crystal, symmetry, system, theory, remark, result, experiment
CaLu2O4, "Fd-3m, #227", "neutral O vacancy defect, relative to the pure elements, supercell of 28 atoms", DFT-HSE06, doubtful: it includes the strain energy of another functional's geometry, formation energy 6.6 eV, -
Rb2LiIrH6, "P-3m1, #164", "(11-20) surface plane, 5.9 Å thick film", HSEsol+SOC, -, electron affinity 1.2 eV, -
VAu5, "P2/m, #10", -, DFT-HSE06, -, magnetic moment 0.5 μB per atom, -
Sc2Pt4AlGe, Amm2, -, DFT-PBEsol, -, density of states within about 0.4 eV of the Fermi level 0.311 states/eV per atom, -
Mn3WO6, R-3, "neutral Mn interstitial, 40-atom cell, from the pure elements", r2SCAN+rVV10, not the ground state; doubtful: it includes the strain energy of another functional's geometry, formation energy 2.1 eV, -
Al4Se3S3, "Cm, #8", -, rVV10, -, calculated band gap 2.1 eV, -
FeCo3Pd2, "P-3m1, #164", -, r2SCAN+rVV10, -, magnetic moment 1.5 μB per atom, -
Pb4SnSe4Te, Cm, "neutral Sn-on-Se antisite (site 2 of 4), 30-atom cell", DFT-HSE06, -, calculated widest gap near the Fermi level 0.220 eV; calculated gap between filled and empty levels 0.000 eV, "undoped Pb4SnSe4Te (alloy, Fm-3m): band gap = 0.14 eV (300 K, handbook value)"
Fe2ZrSi2, I4/mmm, "(100) surface, 5.7 Å film", DFT-PBEsol, -, density of states within about 0.2 eV of the Fermi level 1.074 states/eV per atom; spin polarisation near the Fermi level -29.67 %; largest spin moment on one atom 1.325 μB, -
Mo2OsTe4, "P-1, #2", -, DFT-r2SCAN, -, volume 26 Å³ per atom, -
Mo2C, Pbcn, "(110) surface, 3.7 Å film", DFT-r2SCAN, -, mean distance to the nearest neighbour 2.076 Å; distance between the film's outermost nuclei 2.143 Å; shortest distance between two atoms 2.070 Å, -
Y2Ni4Ga3Si, "P-4m2, #115", -, DFT-HSE06, -, density of states within about 0.4 eV of the Fermi level 0.460 states/eV per atom, -
LaRuGe3, "I4mm, #107", "(100) surface plane, 4.4 Å thick film", DFT-HSE06, -, calculated band gap 0.0 eV, -
KHBr2, "P6_3/mmc, #194", "neutral H self-interstitial, 32-site supercell", r2SCAN+D3(BJ), -, calculated widest gap near the Fermi level 3.462 eV; calculated gap between filled and empty levels 1.203 eV, -
TiRh3, "P6_3/mmc, #194", "(0001) surface plane, 10.8 Å thick film", DFT-PBEsol, -, work function 4.8 eV, -
Ta4Cr2C3, "P3m1, #156", "neutral Cr vacancy defect (site 1 of 2), relative to the pure elements, supercell of 36 atoms", DFT-HSE06, doubtful: it includes the strain energy of another functional's geometry, formation energy 2.6 eV, -
MgBrAt, "C2/m, #12", "two-dimensional (2D) nanosheet, 1 layer thick", DFT-PBEsol, -, calculated smallest direct gap 2.982 eV, -
Hf4AuSnN2, "P-6m2, #187", "(11-20) surface plane, 4.8 Å thick film", SevenNet-l3i5 (machine-learned potential), -, surface energy 1.2 J/m², -
zeta′-Au5Sn, -, "Co dopant on a Sn site, 1 of 4 replaced", DFT-HSE06, doubtful, density of states within about 0.4 eV of the Fermi level 0.286 states/eV per atom, -
YbTl3, -, "thin (111)-oriented layer, ≈8 Å thick, Tl → Pt substitution at the outermost Tl sites", MVS, doubtful, density of states within about 0.2 eV of the Fermi level 0.399 states/eV per atom, -
Ba2Zr3O8, "C2/m, #12", -, r2SCAN+rVV10, doubtful: it includes the strain energy of another functional's geometry, formation energy -3.6 eV per atom, -
La3TiPd12, P4/mmm, "neutral Pd vacancy (site 5 of 5), 32-atom cell", r2SCAN+D3(BJ)-ATM+SOC, -, density of states within about 0.4 eV of the Fermi level 0.271 states/eV per atom, -
Ni2AgSi, "P4/mmm, #123", "(110) surface plane, 9.7 Å thick film", rev-vdW-DF2, doubtful: it includes the strain energy of another functional's geometry, surface energy 1.5 J/m², -
IrIn, "C2/m, #12", -, DFT-r2SCAN, -, volume 18 Å³ per atom, -